Simulation summary

| Crystal | Space group | Case | Theory | Remark | Result | measured |
|---|---|---|---|---|---|---|
| Cs2NaMnF6 | Fm-3m, #225 | - | PET-OMat-S (machine-learned potential) | - | V/N 17 Å3/atom | - |
| FeI2 | - | two-dimensional structure | HSE03 | - | largest local spin magnetic moment μ_spin 3.579 Bohr magnetons | - |
| BiSeBr | Pnma, #62 | at the lattice parameters of BiSBr | PBEsol+D3 | - | harmonic mean of the directional hole effective masses 0.543 m_e | - |
| ZnIn5 | R32, #155 | ε_biax = +1% in the (0001) plane | MACE-MPA-0 (machine-learned potential) | - | V/N 26 Å3/atom | - |
| TiMoSe4 | P-6m2, #187 | - | DFT-LDA | doubtful: it includes the strain energy of another functional's geometry | E_form -0.9 eV atom⁻¹ | - |
| BaScCo2O5 | P4/nmm, #129 | - | PBE+U | - | V/N 12 Å3/atom | - |
| Na5LiSe6 | P-62m | at 1.5 GPa | DFT-LDA | - | average DOS within approximately ±0.4 eV of the Fermi level 0.366 states/eV per atom | - |
| RuCo3Ge2Si2 | Cm | -3% biaxial strain in the (001) plane | DFT (PBEsol) | - | V/N 12 Å3/atom | - |
| CoCrS2Br2 | - | two-dimensional structure, biaxial strain ε∥ = -1% | DFT (PBE) | - | average DOS within approximately ±0.2 eV of the Fermi level 0.196 states/eV per atom; spin polarization around the Fermi energy 44.28 %; largest local spin magnetic moment μ_spin 2.645 Bohr magnetons; energy relative to the unstrained structure 2.039 meV/atom; average in-plane stress σ2D (+ tensile, − compressive) -1.142 N/m | - |
| galena (PbS) | Fm-3m | - | DFT-LDA | - | V/N 25 Å3/atom | volume 26.15 Å³/atom (diffraction) |
| SbVSe4 | - | two-dimensional structure, +0.8% in-plane uniaxial strain perpendicular to the shortest lattice vector | DFT (PBE) | - | net spin moment 0.1 μB/atom | - |
| WMoO6 | P21 | +2.4% biaxial strain in the (001) plane, other dimensions held | DFT (PBEsol) | - | energy relative to the unstrained structure 8.566 meV/atom; average in-plane normal stress (+ tensile, − compressive) 4.348 GPa | - |
| 1T-HfSe2 | P-3m1, #164 | - | SevenNet-l3i5+D3(BJ) (machine-learned potential) | - | elastic modulus C44 13.86 GPa; ν_VRH 0.260 | - |
| HfMoSe2Te2 | P2/m | - | rVV10 | - | average DOS within approximately ±0.2 eV of the Fermi level 0.596 states/eV per atom; spin polarization around the Fermi energy -8.79 %; largest local spin magnetic moment μ_spin 0.467 Bohr magnetons | - |
| BaCaTiO4 | I4mm, #107 | at the lattice parameters of BaSrTiO4 | DFT (PBEsol) | without LO-TO splitting | highest-frequency Γ mode without LO–TO splitting 571 1/cm | - |
| ordered Sn0.25Si0.75O2 | P3m1, #156 | - | DFT (PBEsol) | - | E_form -2.4 eV atom⁻¹ | - |